Calculations on Rb$_2$CsRhF$_6$ (space group #225) with HSE06 hybrid DFT yield an atomic volume of 21.1 Å³ per atom.
With HSE06 hybrid DFT, we obtain for spinel Fe$_2$PbO$_4$ (remark: not the ground state) an atomic volume of 13.0 Å³ per atom.
With Stillinger-Weber (force field), we obtain for Cd$_6$ZnSe$_3$Te$_4$ (space group #160) an atomic volume of 30.4 Å³ per atom.
Calculations on WMo3N4 (space group P-3m1) with MACE-MPA-0 (machine-learned potential) yield an atomic volume of 9.9 Å³ per atom.
Calculations on CdInAlO$_4$ (space group #74) with r2SCAN+D3(BJ)-ATM yield an atomic volume of 12.0 Å³ per atom.
Calculations on wolframite-type ScTaO$_4$ (space group #13) (-0.75% (010) biaxial strain) with DFT (PBEsol) yield an atomic volume of 11.5 Å³ per atom.
Calculations on Sc$_3$MoRu$_4$ (space group #123) with HSE06 hybrid DFT yield an atomic volume of 15.8 Å³ per atom.
With DFT (PBEsol), we obtain for In3Al2AsSb4 (space group R3m) an atomic volume of 31.0 Å³ per atom.
With OFR2, we obtain for CdTe5 (space group P2/m) an atomic volume of 30.6 Å³ per atom.
Calculations on Mo$_2$PtAg (space group #25) with EAM (force field) yield an atomic volume of 16.7 Å³ per atom.
With PET-OMat-S (machine-learned potential), we obtain for Ti$_2$Co (space group #139) (at 2 GPa) an atomic volume of 14.1 Å³ per atom. Measurements on Ti2Co (Fd-3m) at ambient pressure find a volume of 12.70 Å³/atom (diffraction).
With PET-MAD-S 1.6 (machine-learned potential), we obtain for Zr$_4$TaAl (space group #38) an atomic volume of 21.0 Å³ per atom.